| formula | space group | system | theory | magnetic moment [μB/atom] | measured |
|---|---|---|---|---|---|
| hafnium vanadium selenide (HfVSe4) | Cmmm, orthorhombic | uniaxial strain ∥ [100]: +3%, transverse dimensions constant | DFT-HSE06 | 0.20 | - |
| cesium silver vanadium oxide (Cs2AgVO4) | Cmc21, orthorhombic | - | DFT-r2SCAN | 0.00 | - |
| samarium ruthenium silicide (SmRuSi) | P4/nmm, tetragonal | biaxially strained by +0.8% in the (001) plane | DFT-PBEsol | 2.02 | unstrained SmRuSi (P4/nmm): saturation moment per atom 0.05 μB (magnetization) |
| CoBaSO | Cmcm, orthorhombic | - | WC | 0.72 | - |
| rhombohedral bismuth iron oxide | R3c, rhombohedral | biaxially strained by +3% in the (0001) plane | DFT-PBE | 0.00 | BiFeO3 (perovskite): saturation moment per atom 0.01 μB (in a saturating field, 5 K, weak ferromagnetism of canted antiferromagnet, epitaxial film, SQUID magnetometry) |
| intermetallic CoPd3Ni2 | Amm2, orthorhombic | biaxially strained by +3% in the (001) plane | DFT-PBEsol | 0.73 | - |
| VSeTe | - | isolated sheet, uniaxial strain of +0.75% in the sheet plane, transverse to the shortest primitive vector | DFT-PBE | 0.31 | - |
| lanthanum scandium vanadium oxide (La2ScVO6) | P4/mmm, tetragonal | - | DFT-PBEsol | 0.19 | - |